## Mg2NiO3 (P-3m1), (11-20)-oriented surface, 8.9 Å thin film
DFT-HSE06 results
net moment: 0.3 μB per atom

## NbMo2Se4Te2, Cr atom occupying a Mo lattice site (next to 6 Se) in a sheet, substituted fraction x = 1/6
r2SCAN+rVV10 results
remark: doubtful: the cells may differ in a second way, such as a distortion that only some of them made, so their differences needn't come from the stated change
substitution energy: 0.9 eV

## ScHf2N3 (P-3m1), (10-10) surface, 11.0 Å film
DFT-r2SCAN results
surface energy: 3.1 J/m²

## Hf3Ge (P1), Al atom occupying a Ge lattice site, substituted fraction x = 1/8
DFT-PBEsol results
substitution energy: 1.5 eV

## CsInF3 (R-3)
DFT-PBEsol results
remark: doubtful
mean electron mass: 0.66 electron masses

## tetragonal strontium titanium oxide (I4/mcm), Y atom occupying a Sr lattice site, substituted fraction x = 1/8
DFT-r2SCAN results
lattice constant a: 5.487 Å
lattice constant c: 7.854 Å
mean distance from the doped site to its 12 nearest neighbours: 2.678 Å
change in volume per atom: -0.801 %

## YSc2InN4 (Imma), (110)-oriented surface, 11.5 Å thin film
mBEEF results
ionization potential: 4.0 eV

## ScZrIrAg (F-43m), (110) surface, 7.0 Å film
DFT-HSE06 results
remark: doubtful: it includes the strain energy of another functional's geometry
surface energy: 1.4 J/m²

## Ba2Zn2SiSn (P-6m2), (11-20) surface, 9.0 Å film
DFT-r2SCAN results
calculated band gap: 0.3 eV

## Ga2Te2Se (Cc)
DFT-HSE06 results
calculated band gap: 2.1 eV
experimental value: Ga2Te2Se (defect zincblende, vacancies without long-range order, F-43m): band gap = 1.27 eV (optical transmission and reflectance)

## Pd4As (P-421c)
r2SCAN+SOC results
calculated band gap: 0.0 eV

## Hf3TiW4As8 (Cm)
PET-OMAD-S (machine-learned potential) results
energy of formation: -0.5 eV per atom

## Hf6Fe5Co (Immm)
DFT-r2SCAN results
density of states within about 0.4 eV of the Fermi level: 0.463 states/eV per atom
spin polarisation near the Fermi level: 37.68 %
largest spin moment on one atom: 1.226 μB

## La2AsSb (P63/mmc), (11-20) surface, 4.4 Å film
DFT-r2SCAN results
calculated band gap: 1.0 eV

## MnCuGa (P-62m), (10-10) surface, 14.1 Å film
DFT-HSE06 results
remark: doubtful: it includes the strain energy of another functional's geometry
surface energy: 1.1 J/m²

## CdSe (P42/mnm), (001) surface, 4.3 Å film
DFT-r2SCAN results
ionization potential: 6.2 eV
experimental value: CdSe (phase not stated): ionisation energy = 6.62 eV (photothreshold)

## YTi2Rh3 (P4/mmm), (101)-oriented surface, 8.8 Å thin film
r2SCAN+SOC results
density of states within about 0.2 eV of the Fermi level: 0.750 states/eV per atom

## MgSnGe2O6 (R3), freestanding sheet, 1-layer-thick film
DFT (LDA) results
energy of formation: -1.9 eV per atom

## Ti2W2N3 (I4/mmm), C substituting for N (next to 4 Ti and 2 W), 1 in 15
r2SCAN+SOC results
remark: doubtful: it includes the strain energy of another functional's geometry
substitution energy: 1.2 eV

## Sb2STe2, Bi substituting for Te (site 1 of 4) in a sheet, 1 in 8
LAK results
remark: doubtful
work function: 5.0 eV

## ZrBi (P4/nmm)
DFT-HSE06 results
density of states within about 0.2 eV of the Fermi level: 0.472 states/eV per atom
mean Fermi velocity: 6.336 10⁵ m/s

## LaNi4Si2 (I4/mcm)
DFT-PBEsol results
remark: without LO-TO splitting
top optical phonon: 336 cm⁻¹

## CaNiPN (P4/nmm)
DFT-PBEsol results
remark: without LO-TO splitting
top optical phonon: 969 cm⁻¹

## BaLaAgS3 (P21/m), (010) surface, 6.4 Å film
HISS+SOC results
ionization potential: 5.0 eV

## Ca3CuN2O (P4/mmm), (110) surface, 7.4 Å film
BEEF-vdW results
remark: doubtful: it includes the strain energy of another functional's geometry
surface energy: 0.7 J/m²

## Ti6In6P2N (C2/m)
DFT-r2SCAN results
density: 6.127 g/cm³
mean distance to the nearest neighbour: 2.437 Å
lattice constant a: 5.758 Å
lattice constant b: 9.977 Å
lattice constant c: 10.11 Å
β of the conventional cell: 101.0 °

## W3MoGe2Si6 (C2/m)
OFR2 results
density of states within about 0.4 eV of the Fermi level: 0.143 states/eV per atom

## InGa4NAs4 (Cm), (010)-oriented surface, 7.8 Å thin film
HISS+SOC results
electron affinity: 3.6 eV

## Nb2WMo4 (R3m), vanadium atom occupying a Mo lattice site (next to 4 Mo and 4 Nb), substituted fraction x = 1/16
DFT-r2SCAN results
substitution energy: 0.0 eV

## Nd2Cu2Cd (Cmmm)
PBEsol+SOC results
net moment: 1.5 μB per atom

## La4SnSbSe2 (P2/m), neutral Sb-on-Se antisite (site 1 of 2), 32-atom cell, from the pure elements
r2SCAN+D3(BJ) results
remark: doubtful: it includes the strain energy of another functional's geometry
defect formation energy: 1.6 eV

## LiCaAs (P4/nmm), (001)-oriented surface, 13.7 Å thin film
DFT-PBEsol results
calculated band gap: 0.9 eV